When the (10-10) facet of 2H-SiC (slab thickness 5.4 Å, H-passivated) is calculated with HSE06@PBE, the calculated band gap is 4.49 eV. In experiments on bulk SiC (2H, P63mc), the band gap is 3.2 eV. When the (110) facet of InScN$_2$ [P4/mmm] (film thickness 6.8 Å) is calculated with r2SCAN, the calculated band gap is 0.16 eV. When Mo$_3$Se$_5$Te [Cm] is calculated with HSE06@PBE, the calculated band gap is 1.26 eV. We ran PBE on Nb$_2$C [P-3m1] and found that its calculated band gap is 0.00 eV. In experiments on NbC0.5 (alloy, orthorhombic), the band gap is 0 eV (a metal, no gap). We ran PBE on the (100) facet of NiPdFeMn [Ama2] (film thickness 8.6 Å) and found that its calculated band gap is 0.00 eV. We ran PBEsol on NiPt [R-3m] and found that its calculated band gap is 0.00 eV. In experiments on Pt0.5Ni0.5 (alloy, disordered fcc, Fm-3m), the band gap is 0 eV (a metal, no gap). We ran HSE06 on ferroelectric TaLiO$_3$ and found that its calculated band gap is 5.32 eV. As measured, TaLiO3 (R3c) has a band gap of 4.8 eV. When the (10-10) facet of Ge$_3$Si [P6$_3$mc] (slab thickness 13.7 Å, H-passivated) is calculated with HSE06, the calculated band gap is 1.35 eV. When the (100) facet of ZnHgCdTe$_3$ [Imm2] (film thickness 4.5 Å) is calculated with PBEsol, the calculated band gap is 1.63 eV. We ran HSE06@PBE on the (001) facet of pyrite-type CdS$_2$ (film thickness 6.3 Å) and found that its calculated band gap is 2.20 eV. We ran HSE06@PBE on InAgTe$_2$ [Fdd2] and found that its calculated band gap is 0.87 eV. When InAgTe2 (I-42d) is measured, the band gap is 1.04 eV. When a sheet of Hf2ZrS3Se3 [Cm] (1 layer) is calculated with LDA, the calculated band gap is 0.49 eV. When the (11-20) surface of MgCdTe2 [P3m1] (9.1 Å film) is calculated with HSE06@PBE, the calculated band gap is 2.81 eV. When Ge$_3$SnSi$_2$N$_8$ [Pm] is calculated with r2SCAN0, the calculated band gap is 4.75 eV. We ran r2SCAN on the (10-10) facet of 2H-GaSb (film thickness 3.7 Å) and found that its calculated band gap is 1.46 eV. When GaSb (P63mc) is measured, the band gap is 0.84 eV (nanostructure, monochromated valence EELS onset). We ran HSEsol on a two-dimensional structure of TiAsI [P3m1] (layer count 2) and found that its calculated band gap is 0.67 eV. We ran optB88-vdW on Td-WTe$_2$ and found that its calculated band gap is 0.00 eV. In experiments on WTe2 (1T' monolayer, Pmn21), the band gap is 0.06 eV (monolayer, film, doped, ARPES). We ran HSE06 on the (11-20) facet of Mg$_2$AsI [R3m] (film thickness 6.6 Å) (remark: doubtful: the cell's symmetry or starting geometry may have kept it from a lower structure) and found that its calculated band gap is 2.00 eV. We ran HSE06@PBE on a sheet of Sb2Te3 and found that its calculated band gap is 1.14 eV. We ran PBE0@PBE on the (100) surface of Si2CN4 [Aea2] (5.5 Å film) and found that its calculated band gap is 5.67 eV. We ran r2SCAN+D3(BJ) on VF$_4$ [P2$_1$/c] and found that its calculated band gap is 1.11 eV. When SnZrBa$_2$O$_6$ [P4/mmm] is calculated with LAK, the calculated band gap is 3.29 eV. In the lab, BaZr0.5Sn0.5O3 (alloy, Pm-3m) shows a band gap of 4.2 eV (UV-vis diffuse reflectance at room temperature). We ran LDA on the (100) surface of LaRhGe3 [I4mm] (4.4 Å film) and found that its calculated band gap is 0.00 eV. Experimentally, bulk LaRhGe3 (I4mm) has a band gap of 0 eV (a metal, no gap). When the (110) facet of B2 ScAg [Pm-3m] (film thickness 14.4 Å) is calculated with WC, the calculated band gap is 0.00 eV. When InSc$_3$N$_4$ [P2$_1$/m] is calculated with B3LYP, the calculated band gap is 2.38 eV. We ran LDA on the (10-10) facet of ZnMg$_2$O$_3$ [P-3m1] (film thickness 7.7 Å) and found that its calculated band gap is 0.00 eV. We ran LDA on a two-dimensional structure of SnSSe [P3m1] (layer count 4) and found that its calculated band gap is 0.69 eV. Experimentally, SnSSe (alloy, P-3m1) has a band gap of 1.59 eV (nanostructure, diffuse reflectance). When Zn$_4$CdS$_3$Se$_2$ [Cm] is calculated with HSE06@PBE, the calculated band gap is 2.48 eV. When the (010) surface of CdZn2O3 [Imm2] (20.0 Å film) is calculated with HSE06@PBE, the calculated band gap is 1.72 eV. When a thin (001)-oriented layer of W$_2$Ta (~14 Å slab cut parallel to {110} of the cubic parent structure, with Re occupying the outermost W sites) is calculated with rev-vdW-DF2, the calculated band gap is 0.00 eV. We ran LDA on the (010) facet of NiSi [Pmmn] (film thickness 14.6 Å) and found that its calculated band gap is 0.00 eV. As measured, bulk NiSi (Pnma) has a band gap of 0 eV (metallic, no gap). We ran HSE06@PBE on Cd$_4$SSe$_3$ [Cm] and found that its calculated band gap is 1.39 eV.